With r²SCAN+rVV10, we obtain for the (010) surface plane of CuZn₃Ga in Cmcm (11.5 Å slab) an E_surf of 1.2 J/m².
With hybrid DFT (HSE06), we obtain for the (100) surface plane of InCu₃Au₄Sn₄ in C2/m (13.2 Å slab) a calculated E_gap of 0.0 eV.
With DFT (PBEsol), we obtain for the (001) surface plane of MoAl₂ in Cmcm (11.0 Å slab) a workfunction of 4.4 eV.
Calculations on Ba₄LaO₅ in I4 with hybrid DFT (HSE06) yield a density of states N(E) averaged over approximately EF ± 0.4 eV of 0.192 states/eV per atom.
Calculations on WRh₈ in I4/mmm with r²SCAN+D3(BJ) yield a density of states N(E) averaged over approximately EF ± 0.2 eV of 0.906 states/eV per atom.
Calculations on a substitutional gallium impurity at the zinc site (site 2 of 2) in PtCu₃Zn₄ in Pmma (site fraction 1/16) with AM05 yield a density of states N(E) averaged over approximately EF ± 0.4 eV of 0.290 states/eV per atom.
With PET-OMat-S (machine-learned potential), we obtain for Zn substituting for Al in WFe4Al in F-43m (1 in 4) a substitution energy of 0.8 eV.
With DFT (LDA), we obtain for the (001) surface plane of dibarium germanate (Ba₂GeO₄) in I4/mmm (6.5 Å slab) a calculated Eg^dir of 2.223 eV.
Calculations on the (001) surface plane of YZr₅In₆ in Immm (6.7 Å slab) with r²SCAN+D3(BJ)-ATM yield a workfunction of 3.9 eV.
Calculations on CsO₄Br in I4₁/amd with DFT (r2SCAN) yield a formation energy per atom of -0.5 eV atom⁻¹.
Calculations on a neutral Sc vacancy (site 5 of 6) in YSc6GaN8 in Pmm2 (32-atom cell, from the pure elements) with hybrid DFT (HSE06) (remark: doubtful: it includes the strain energy of another functional's geometry) yield an E_f of 10.9 eV.
Calculations on Ag₅Cu₄ in Fmmm with optB88-vdW (remark: doubtful: it includes the strain energy of another functional's geometry) yield a formation energy per atom of 0.0 eV atom⁻¹.
With DFT (LDA), we obtain for a neutral antimony vacancy defect in Ti₆PdSb₂ in P31m (27-atom supercell, referenced to the pure elements) (remark: doubtful: it includes the strain energy of another functional's geometry) an E_f of 4.6 eV.
With EAM (force field), we obtain for Pd3Au8 in C2/m a minimum optical phonon frequency ω_min at the Γ point (imaginary modes negative) of 40.86 cm-1.
With hybrid DFT (HSE06), we obtain for the (110) surface plane of CdGaNO in Pca2₁ (8.9 Å slab) an electron affinity (EA) of 4.0 eV.
Experiment gives ZnV2O4 (I41/amd) a = 5.953, c = 8.374 Å (1.8 K, neutron powder diffraction). Calculations on ZnV2O4 in I41/amd with DFT (PBEsol) yield a unit cell dimension a of 5.839 Å and a lattice constant c of 8.382 Å.
With r²SCAN+SOC, we obtain for the (11-20) surface plane of La₂PTe in R3m (17.0 Å slab) a density of states N(E) averaged over approximately EF ± 0.2 eV of 0.564 states/eV per atom.
With PET-OMat-S (machine-learned potential), we obtain for a neutral magnesium vacancy defect in MgYAgCu in F-43m (32-atom supercell, referenced to the pure elements) an E_f of 1.7 eV.
With hybrid DFT (HSE06), we obtain for the (001) surface plane of Ir₅Rh₄ in I4/mmm (5.7 Å slab) a workfunction of 5.2 eV.
Calculations on the (100) surface of TaVSi in P4/nmm (5.3 Å film) with r²SCAN+SOC yield a workfunction of 4.5 eV.
With DFT (r2SCAN), we obtain for the (100) surface of Ga2Al3P5 in C2 (8.6 Å film) a calculated E_gap of 0.8 eV.
Calculations on a neutral Al vacancy (site 1 of 6) in GaAl6N3P4 in R3m (42-atom cell) with mBEEF yield a calculated occupied-unoccupied gap of 0.000 eV.
Calculations on a neutral carbon-on-nitrogen antisite defect in HgC₄N₂H₄Br₂ in C2/m (26-atom supercell) with mTASK yield a net spin magnetization integrated over the cell of 1 Bohr magnetons and a maximum atom-resolved spin moment of 0.365 Bohr magnetons.
With hybrid DFT (HSE06), we obtain for the (010) surface plane of Ti₃Cu₂Al₄ in C2/m (8.5 Å slab) a workfunction of 4.5 eV.